Computed values

Calculations on Ba$_2$Sc$_2$O$_5$ (#123) (under 6 GPa pressure) with HSE06 yield an a-axis length of 4.089 Å, a c-axis lattice parameter of 8.040 Å, a calculated density of 5.490 g/cm^3, an average nearest-neighbor distance of 2.189 Å, a minimum first-shell coordination distance d$_{min}$ of O of 1.945 Å and a longest O bond length in the first coordination shell of 2.069 Å. With r2SCAN+D3(BJ), we obtain for C14H8Se2 (P21/c) an a-axis length of 11.84 Å, a b of 6.011 Å, a c-axis lattice parameter of 8.152 Å, a calculated density of 2.014 g/cm^3, an average nearest-neighbor distance of 1.226 Å and a β (conventional cell) of 108.2 deg. When C14H8Se2 (P21/c) is measured, a = 12.037, b = 6.025, c = 8.42 Å (on the paper's own axes). With PBEsol, we obtain for GdVO$_4$ (#141) (uniaxial [001] strain of -1.6%) an a-axis length of 7.225 Å, a c-axis lattice parameter of 6.199 Å, a calculated density of 5.587 g/cm^3, an average nearest-neighbor distance of 1.813 Å, a minimum first-shell coordination distance d$_{min}$ of Gd of 2.337 Å and a longest Gd bond length in the first coordination shell of 2.415 Å. In the lab, unstrained GdVO4 (I41/amd) shows a density of 5.47 g/cm³ (single crystal). In the lab, unstrained GdVO4 (zircon type, I41/amd) shows a = 7.211, c = 6.35 Å (X-ray diffraction). With r2SCAN+D3(BJ), we obtain for BaCu$_2$Bi$_4$ (#65) (ε$_{biax}$ = +0.8% in the (010) plane) an a-axis length of 4.655 Å, a b of 18.09 Å, a c-axis lattice parameter of 4.686 Å, a calculated density of 9.262 g/cm^3, an average nearest-neighbor distance of 2.857 Å and a minimum first-shell coordination distance d$_{min}$ of Cu of 2.548 Å.